When Hf2Zr3CN4 (R-3m) is calculated with DFT-PBEsol, the volume is 12 Å³/atom.

When CsPbCl2Br perovskite (P4/mmm) (+1.2% biaxial strain in the (100) plane) is calculated with DFT-PBE, the volume is 40 Å³/atom.

In experiments on HfSiO4 (I41/amd), the volume is 10.73 Å³/atom (diffraction). We ran r²SCAN+D3(BJ)-ATM on HfSiO4 (hafnium silicate) (P-6m2) and found that its volume is 23 Å³/atom.

When SrSnHf2O6 (P4/mmm) is calculated with DFT-PBE, the volume is 14 Å³/atom.

Experiment gives Fe3O4 (Fd-3m) at ambient pressure a volume of 10.56 Å³/atom (diffraction). When magnetite (iron(II,III) oxide) (Fd-3m) (at 4 GPa) is calculated with DFT-PBEsol, the volume is 10 Å³/atom.

When CoAl (cobalt aluminide) (P2_13) (+0.5% uniaxial strain along [001]) is calculated with EAM (force field), the volume is 14 Å³/atom.

We ran DFT-PBE on Au4Al5Ga3 (P-42m) (P-42m order with 58% unlike pairs) and found that its volume is 19 Å³/atom.

As measured, CdSO4 (Pmn21) has a volume of 12.12 Å³/atom (diffraction). When alpha-cadmium sulfate (Pmn2_1) is calculated with MACE-MPA-0 (machine-learned potential), the volume is 13 Å³/atom.